DFT results

Pt3Cu3Al2 [Pmmm] by PBEsol → bulk modulus 202 GPa
Y3Au4Ga7 [C2/m] by r2SCAN → volume 19.1 Å³/atom
ZrFeSb [F-43m] by r2SCAN → largest atomic moment 1.67 μB, magnetisation 0.20 T, size of the spin polarisation at Fermi level 99 %, lead of parallel spins over the best other order 13 meV per magnetic atom
Sc2MoO6 [P321] by r2SCANh → volume 11.6 Å³/atom
TaV4Tc3 [Im-3m] by r2SCAN → volume 14.0 Å³/atom
Cu2ZrSe3 [C2/m], temperature: 600, carriers: electrons, doping: 19 by r2SCAN → mobility of electrons at 600 K by AMSET along the second-best axis 14 cm²/(V s), share of polar phonons in the pure crystal's scattering of electrons at 600 K 96 %, rate at which polar phonons scatter electrons in the pure crystal at 600 K 104.0 per ps, mobility with 10¹⁹ electrons per cm³ at 600 K by AMSET 18 cm²/(V s), conductivity with 10¹⁹ electrons per cm³ at 600 K by AMSET 29 S/cm, peak power factor with electrons at 600 K by AMSET along the best axis 32.1 μW/(cm K²)
Sc2AgTl [Fm-3m], (331) surface by r2SCAN+rVV10 → work function 3.79 eV
AcHg2O [P4/nmm] by r2SCAN → shear modulus 14 GPa, Young's modulus 39 GPa
(211)-oriented Cr surface [Im-3m] by r2SCAN → surface energy 2.94 J/m2; vs experimental value: Cr (bcc, Im-3m): mean surface energy 2.32 J/m² (best value, extrapolated to 0 K)
Ta6SiC3 [P2_1/m] by r2SCAN → volume 13.6 Å³/atom
(10-2)-oriented SbTe5 surface [P2/m] by r2SCAN+rVV10 (remark: perhaps lowered by a distortion) → surface energy 0.30 J/m2
Sr2Ge3O8 [C2/m] by r2SCANh → static permittivity 11.0
(100)-oriented Li4Ti2O5 surface [Cmmm] by r2SCAN → work function 1.60 eV
ZnHPO4·H2O [P-1] by r2SCAN+rVV10 → energy of formation -1.69 eV/atom
BaAl2Te4 [P4/nbm] by r2SCAN+rVV10 → volume 35.0 Å³/atom; vs experimental value: volume 34.77 Å³/atom (diffraction)
BeRh2O4 [Pnma] by r2SCAN+U → density 6.84 g/cm³, energy above competing phases -18 meV/atom